Simulation summary

Calculations on a (10-10)-oriented Zr2NiP2 surface [P6_3/mmc] (6.5 Å slab) with r2SCAN+SOC (remark: doubtful) yield an electronic density of states near the Fermi level (within about 0.2 eV) of 0.427 states/eV per atom. Calculations on a neutral Sb interstitial in Gd5Sb3 [P63/mcm] (32-atom cell) with r2SCAN meta-GGA yield an electronic density of states near the Fermi level (within about 0.4 eV) of 0.535 states/eV per atom, a spin polarisation of the electronic states near the Fermi level of 0.84 % and a max. atomic spin moment m_s of 7.750 μ_B. Calculations on the point defect Mo_V in 1T-vanadium disulfide (1 in every 9 substituted) with r2SCAN meta-GGA yield an electronic density of states near the Fermi level (within about 0.4 eV) of 0.464 states/eV per atom, a spin polarisation of the electronic states near the Fermi level of 42.21 %, a total magnetic moment per cell of 4.077 μ_B and a max. atomic spin moment m_s of 0.692 μ_B. Calculations on MgZr6Sn [P-6m2] with DFT (PBEsol) yield a V/N of 21.6 Å^3/atom. With DFT (PBEsol), we obtain for ScNi5 [P6/mmm] a lattice parameter a of 4.677 Å and a cell length c of 3.906 Å. Measurements on it find a = 4.69, c = 3.887 Å (diffraction). With N12, we obtain for the neutral point defect Li_i in Na2PdO3 [C2/m] (36 atoms per supercell) a total magnetic moment per cell of 1 μ_B and a max. atomic spin moment m_s of 0.484 μ_B. With r2SCAN meta-GGA, we obtain for the neutral point defect Vac_Np in neptunium hexaboride [P4/mmm] (B-rich limit, 28-atom supercell) (remark: doubtful: it includes the strain energy of another functional's geometry) a formation energy E_f of 0.19 eV. With DFT (PBEsol), we obtain for a (110)-oriented Sb3Te2Se2 surface [C2/m] (12.2 Å slab) a surface energy σ of 0.28 J/m².